Simulation summary

According to r2SCAN meta-GGA, ScMnCo [Imma, orthorhombic] (remark: not the ground state) has a magnetic moment of 0.82 μB per atom. According to MACE-MPA-0 (machine-learned potential), B2 NiMn [Pm-3m] (-3% uniaxial strain along [111]) has an energy difference ΔE with respect to the unstrained lattice of 11.48 meV atom⁻¹ and a uniaxial stress (tension positive) of -10.10 GPa. According to WC, PbSnBi2 [P-6m2, hexagonal] (remark: doubtful) has a density of states within about 0.2 eV of the Fermi energy of 0.349 states/eV per atom. According to GGA-PBEsol, Li2CdSnPb2 [R3m] has a volumetric mass density of 7.784 g/cm³, a mean nearest-neighbor separation of 2.890 angstrom, a cell parameter a of 4.736 angstrom and a mean bond length between the Pb site and its 8 nearest neighbours of 3.184 angstrom. According to GGA-PBE, cubic perovskite CaHfO3 [Pm-3m] (at 9 GPa) has an electron band mass of 0.50 m_0. According to HSE06 hybrid DFT, Cs2HfCl3Br3 [R3m] (at 3 GPa) has a computed bandgap energy of 4.33 eV. At the GGA-PBE level, Ba2HfZrO6 [Fm-3m, cubic] (-1.5% axial strain in the [110] direction) shows a volume of 14.9 Å³ per atom. At the DFT-LDA level, V2N (divanadium nitride) [I41/amd, tetragonal] shows a density of states within about 0.2 eV of the Fermi energy of 0.864 states/eV per atom. According to MACE-MPA-0 (machine-learned potential), BaFe2PbO6 [P4/mmm] (-0.8% biaxial strain in the (001) plane) has an energy difference ΔE with respect to the unstrained lattice of 1.002 meV atom⁻¹ and a half-trace of the in-plane stress tensor (compression negative) of -1.570 GPa. According to GGA-PBE, TiNb2N3 [Immm, orthorhombic] (-1% axial strain in the [001] direction) has a cell parameter a of 3.084 angstrom, a unit cell dimension b of 4.367 angstrom, a c lattice constant of 9.240 angstrom, a volumetric mass density of 7.359 g/cm³, a mean nearest-neighbor separation of 2.149 angstrom and a minimum first-shell distance around Nb of 2.188 angstrom. At the PET-OMAD-S (machine-learned potential) level, Sc3In2GaN6 [P3m1, trigonal] shows a volume of 11.3 Å³ per atom. At the r²SCAN+D3(BJ) level, YTaP2Cl2 [P-6m2] shows a volumetric mass density of 5.402 g/cm³, a mean nearest-neighbor separation of 2.674 angstrom, a cell parameter a of 3.225 angstrom, a c lattice constant of 13.74 angstrom and a mean bond length between the Y site and its 6 nearest neighbours of 2.804 angstrom. As measured, unstrained BAs (zinc blende, F-43m) has a highest zone-centre phonon of 697.7 cm⁻¹ (single crystal, Raman spectroscopy). At the r²SCAN+rVV10 level, BAs (boron arsenide) [P63/mmc, hexagonal] (+4.5% axial strain in the [11-20] direction) (remark: without LO-TO splitting) shows a highest-frequency Γ mode without LO–TO splitting of 811 cm⁻¹. According to GGA-PBE, MnCo2Ni [P4mm, tetragonal] has a density of states within about 0.2 eV of the Fermi energy of 1.420 states/eV per atom, a ⟨v_F⟩ of 2.064 10⁵ m/s, a spin polarisation near the Fermi level of 6.58 %, a maximum spin magnetic moment on a single atom of 1.719 Bohr magnetons, an orientationally averaged unscreened plasma frequency of 4.448 eV and an ab-plane unscreened plasma frequency of 4.785 eV. At the GGA-PBE level, RbKZn2F6 [Fm-3m] shows a volume of 14.3 Å³ per atom. According to MACE-MPA-0 (machine-learned potential), Mo6NiSe8 [R-3, rhombohedral] has a c11 of 46.88 GPa, a c12 of 16.74 GPa, a c13 of 34.35 GPa, a c33 of 144.3 GPa and a c44 of 25.58 GPa. At the MACE-MPA-0 (machine-learned potential) level, MgHgZn2O4 [Cm] shows a lowest q = 0 optical phonon frequency ν_opt (minus sign if imaginary) of 33.83 cm⁻¹. At the rigid-ion Morse (force field) level, CoTiO3 (cobalt titanate) [R-3, rhombohedral] (+3% equibiaxial strain in (10-10)) shows an energy difference ΔE with respect to the unstrained lattice of 15.25 meV atom⁻¹ and a half-trace of the in-plane stress tensor (compression negative) of 7.048 GPa. According to GGA-PBEsol, Hf2N2O [P-3m1, trigonal] (remark: doubtful: the cell is unstable against strain in DFT) has a c11 of 361.8 GPa, a c12 of 228.7 GPa, a c13 of 144.9 GPa, a c33 of 225.1 GPa and a c44 of 106.9 GPa. At the HSE06 hybrid DFT level, a freestanding sheet of CuGaSeTe (remark: doubtful: this k-mesh is coarse for a metal) shows a vacuum work function of 5.43 eV. At the TPSS level, HfPtS4 [P2/m, monoclinic] (+1.6% axial strain in the [001] direction) shows a directionally averaged hole effective mass (harmonic mean) of 0.635 m_0. At the GGA-PBEsol level, HfNbTi2O8 [Cm, monoclinic] (+1.6% equibiaxial strain in (100)) shows an energy difference ΔE with respect to the unstrained lattice of 5.448 meV atom⁻¹ and a half-trace of the in-plane stress tensor (compression negative) of 4.394 GPa. According to MACE-MPA-0+D3(BJ) (machine-learned potential), As4S3Se3 [Cm] (-1.5% biaxial strain in the (100) plane) has a volume of 22.7 Å³ per atom. Experimentally, InSe (P63/mmc) has a highest zone-centre phonon of 226.7 cm⁻¹ (single crystal, Raman). According to rev-vdW-DF2, β-indium monoselenide (remark: without LO-TO splitting) has a highest-frequency Γ mode without LO–TO splitting of 219 cm⁻¹. According to GGA-PBE, ScAu2CrO4 [P-3m1, trigonal] has a formation energy from the elements of -1.74 eV per atom. According to GGA-PBE, AuCuAl4 [Cccm] has a formation energy from the elements of -0.20 eV per atom. When K2SiF6 (Fm-3m) is measured, the optical gap is 9.6 eV (powder, 7.3 K, exciton peak in synchrotron VUV luminescence excitation spectrum). According to GW (G₀W₀@PBE), K2SiF6 (potassium hexafluorosilicate) [Fm-3m, cubic] has a computed bandgap energy of 12.41 eV. According to DFT-LDA, CrS2 (chromium disulfide) [Fd-3m, cubic] (non-spin-polarized) (remark: doubtful: it includes the strain energy of another functional's geometry) has an energy difference ΔE relative to the ferromagnetically initialised solution of 173.3 meV per Cr atom. At the r2SCAN meta-GGA level, ordered Hf0.25Zr0.75O2 [I-42m, tetragonal] (pressure: 6 GPa) shows a lowest q = 0 optical phonon frequency ν_opt (minus sign if imaginary) of 98.53 cm⁻¹. At the PBE+D3(BJ) level, BiSb3SeTe5 [R3m] (+2% biaxial strain in the (0001) plane, other dimensions held) shows an energy difference ΔE with respect to the unstrained lattice of 7.485 meV atom⁻¹ and a half-trace of the in-plane stress tensor (compression negative) of 1.860 GPa. According to r2SCAN meta-GGA, RbNiCl3 [P63/mmc] (-2.25% biaxial strain in the (0001) plane, other dimensions held) (remark: doubtful) has an electron band mass of 4.59 m_0. At the GGA-PBE level, Ag3CuCo2Sn2 [Amm2, orthorhombic] (remark: doubtful) shows a density of states within about 0.2 eV of the Fermi energy of 0.704 states/eV per atom.